How well do first-principles methods describe Nd2(SO4)3 (C2/c)?

Density: calculated: HSE06 3.97 g/cm³; r²SCAN 4 g/cm³ | experiment: 3.961 g/cm³ (296 K, sample not very pure, pycnometry); 4.07 g/cm³ (monoclinic, single crystal, X-ray density, X-ray diffraction); 3.96 g/cm³
Volume: calculated: HSE06 14.2 Å³/atom; r²SCAN 14.09 Å³/atom | experiment: 13.85 Å³/atom (diffraction)
Formation energy: calculated: HSE06 -2.233 eV/atom; r²SCAN -2.309 eV/atom | experiment: -3899.5 kJ/mol, or -2.3774 eV/atom (formation enthalpy, 298.15 K); -3968 kJ/mol, or -2.419 eV/atom (formation enthalpy, 298 K); -948.1 kcal/mol, or -2.418 eV/atom (formation enthalpy, 298 K); -928.2 kcal/mol, or -2.368 eV/atom (formation enthalpy)